Computed values

compound & space group & theory & remark & computed band gap [eV] & observed \\
\hline
ScF3 & P6/mmm & HSE06 hybrid DFT & - & 8.84 & - \\
monoclinic Cd$_{3}$Cu$_{8}$MoSe$_{8}$Sn$_{4}$Te$_{8}$ & Cm & r2SCAN+rVV10 & - & 0.00 & - \\
orthorhombic AsS$_{2}$Sc$_{4}$ & Pnma & r2SCAN meta-GGA & - & 0.00 & - \\
MgCd2ZnS4 & I-42m & r2SCAN+rVV10 & - & 2.29 & - \\
monoclinic Ba$_{5}$O$_{2}$Sb$_{2}$ & C2/m & HSE06 hybrid DFT & - & 0.41 & - \\
KMgBi & P4/nmm & HSE06 hybrid DFT & - & 1.05 & band gap 0.02 eV (single crystal, 5.2 K, scanning tunnelling spectroscopy) \\
orthorhombic Pt$_{3}$Ta & Pmmn & r2SCAN meta-GGA & - & 0.00 & - \\
monoclinic ClDyO$_{3}$Ti & C2/m & HSE06 hybrid DFT & 4f levels left out & 4.92 & - \\
LaSb3Se6 & P21/m & HSE06 hybrid DFT & - & 1.03 & - \\
spinel silver molybdate & - & an optimally tuned hybrid with spin-orbit coupling & - & 4.82 & optical gap 3.38 eV (the highest of five samples, the lowest being 3.30 eV, at an unstated temperature, by diffuse reflectance, on a powder) \\
rhombohedral N$_{2}$NaNb & R$\bar{3}$m & HSE06 hybrid DFT & - & 1.91 & - \\
monoclinic Ga$_{35}$MnN$_{36}$ & Cm & HSE06 hybrid DFT & - & 1.43 & - \\